Task: estimate the r²SCAN+rVV10 result for Sc2Al [P63/mmc, no. 194].
Answer: spin moment of Sc 0.31 μB

Q: What does vdW-DF-cx give for C15 ScNi2?
A: The spin moment of Sc is 0.00 μB and the spin moment of Ni is 0.00 μB.

Q: What does revTPSS give for ScCo2 [Fd-3m, no. 227]?
A: The spin moment of Sc is 0.21 μB and the spin moment of Co is 1.10 μB.

Q: What does revPBE+D3 give for Sc2Co [I4/mcm, no. 140]?
A: The spin moment of Sc is 0.00 μB and the spin moment of Co is 0.00 μB.

Task: estimate the r²SCANh result for hexagonal Sc3In [P63/mmc].
Answer: spin moment of Sc 0.47 μB
Measurements on it find an ordered moment of 0.045 μB (for Sc, zero-field magnetization extrapolated to T = 0).